DFT results

| Compound | Symmetry | Case | Functional | Remark | Result | observed |
|---|---|---|---|---|---|---|
| CdGeN2 (cadmium germanium nitride) | I-42d | (110) slab, 3.5 Å film | PBEsol | - | electron affinity χ 4.24 eV | - |
| NbVB | I4/mmm | neutral Nb vacancy, 30-atom cell, from the pure elements | AM05 | doubtful: it includes the strain energy of another functional's geometry | defect formation energy 6.32 eV | - |
| Pb5S3Se2 | C2/m | - | HSE06 | - | computed Eg (direct) 0.832 eV | - |
| Ni3PdAu2Zn2 | Fmmm | - | r2SCAN | - | E_form -0.13 eV per atom | - |
| monazite-type BiPO4 | P21/c | - | PBE0 | - | computed largest gap near EF 6.119 eV; computed E_LUMO − E_HOMO 6.119 eV | band gap 4.49 eV (powder, diffuse reflectance) |
| CaMg2Y3 | P4/mmm | manganese substituting for magnesium, 1 in 8 | PBEsol | - | density of states within about 0.4 eV of the Fermi energy 1.164 states/eV per atom; degree of spin polarisation around EF -7.80 %; net spin magnetisation per cell 0.520 μB; maximum local spin moment 3.274 μB | - |
| Fr2MgS2 | Ibam | neutral magnesium self-interstitial, 30-atom cell | r2SCAN0 | doubtful | computed largest gap near EF 2.295 eV | - |
| palmierite-type strontium orthovanadate | - | phosphorus substituting for oxygen (5-fold site), 1 in 32 | MGGAC | - | net spin magnetisation per cell 1.014 μB; maximum local spin moment 0.360 μB | - |
| Nb2Sn2S7Se | P3m1 | neutral S vacancy (site 6 of 7), 36-atom cell | vdW-DF2 | - | density of states within about 0.4 eV of the Fermi energy 0.335 states/eV per atom | - |
| Ir3Cu4Al3 | P2/m | - | vdW-DF-C09 | - | density of states within about 0.2 eV of the Fermi energy 0.474 states/eV per atom | - |
| Mn3Fe3PtNi | P4mm | - | PBEsol | doubtful | density of states within about 0.4 eV of the Fermi energy 1.233 states/eV per atom; degree of spin polarisation around EF -1.31 %; maximum local spin moment 2.085 μB | - |
| Nb4WMo3 | P4/mmm | chromium substituting for molybdenum (site 1 of 2), 1 in 12 | PBEsol | - | density of states within about 0.4 eV of the Fermi energy 0.708 states/eV per atom | - |
| MnCu3Al4 | P4/mmm | (110) surface, 4.1 Å film | r2SCAN | - | surface energy σ 1.26 J/m2 | - |
| Sc2IrPt | P4/mmm | (110) surface, 6.8 Å film | PBEsol | doubtful | density of states within about 0.2 eV of the Fermi energy 0.619 states/eV per atom | - |
| Ba2SrIn2As4 | C2/m | - | LDA | doubtful: it includes the strain energy of another functional's geometry | E_form -0.95 eV per atom | - |
| Mn2ZnC(11-20) surface | R3m | 8.4 Å film | r2SCAN | doubtful | surface energy σ 1.87 J/m2 | - |
| BaRh4Sn6 | I-42m | (001) surface, 9.6 Å film | PBEsol | - | density of states within about 0.2 eV of the Fermi energy 0.577 states/eV per atom | - |
| In5AlAs6(10-10) surface | P31m | 12.7 Å film | r2SCAN+D3(BJ) | - | surface energy σ 0.65 J/m2 | - |
| Hf2NbSb | P4/mmm | - | r2SCAN | - | lattice parameter a 3.635 Å; unit-cell edge length c 6.247 Å | - |
| Pd5Ag4Zn(110) surface | P4/mmm | 6.0 Å film | PBEsol | - | computed energy gap 0.00 eV | - |
| YInO3 (yttrium indate) | P6_3cm | iron substituting for indium, 1 in 6 | HSE06 | - | lattice parameter a 6.242 Å; unit-cell edge length c 12.16 Å; doped-site bond distance d_avg, averaged over the 5 nearest neighbours 1.985 Å; volumetric strain based on volume per atom -1.829 % | - |
| Ta4AuC2As | P-6m2 | antimony substituting for arsenic, 1 in 4 | HSE06 | - | density of states within about 0.4 eV of the Fermi energy 0.287 states/eV per atom | - |
| SnIn2GeP4 | Fmm2 | - | r2SCAN | - | density of states within about 0.4 eV of the Fermi energy 0.127 states/eV per atom | - |
| Cu2Ga2SeTe3 | Cm | - | PBEsol | - | E_form -0.26 eV per atom | - |
| ZrTiO4 (zirconium titanate) | - | (110) slab, about 7 Å thick ({100} on the underlying tetragonal axes) | MS-B86bl | - | electron affinity χ 4.43 eV | - |
| TaRh(100) surface | Pmma | 20.4 Å film | r2SCAN+rVV10 | doubtful: it includes the strain energy of another functional's geometry | surface energy σ 2.67 J/m2 | - |
| HfPdCuIn(110) surface | F-43m | 13.6 Å film | PBEsol | - | density of states within about 0.2 eV of the Fermi energy 0.557 states/eV per atom | - |
| Zn3SeTe2 | Pmm2 | bismuth substituting for tellurium (site 2 of 3), 1 in 8 | r2SCAN | - | lattice parameter a 4.168 Å; b 12.76 Å; unit-cell edge length c 6.011 Å; doped-site bond distance d_avg, averaged over the 4 nearest neighbours 2.680 Å; volumetric strain based on volume per atom 0.439 % | - |
| Mn2FePt2Ni7 | Cmmm | - | r2SCAN | - | density of states within about 0.4 eV of the Fermi energy 0.523 states/eV per atom; degree of spin polarisation around EF -31.23 %; maximum local spin moment 3.777 μB | - |
| CaVAs2O8(100) surface | C2/m | 12.0 Å film | HSE06 | - | maximum local spin moment 0.201 μB | - |
| LaCO | C2/m | - | PBEsol | - | lattice parameter a 7.021 Å; b 3.969 Å; unit-cell edge length c 7.265 Å; density 5.502 g/cm^3; average nearest-neighbor distance 2.010 Å; conventional unit-cell parameter β 95.62 degrees | - |
| pyrite lithium superoxide(001) surface | - | 9.6 Å film | PBEsol+D3(BJ) | - | electron affinity χ 4.65 eV | - |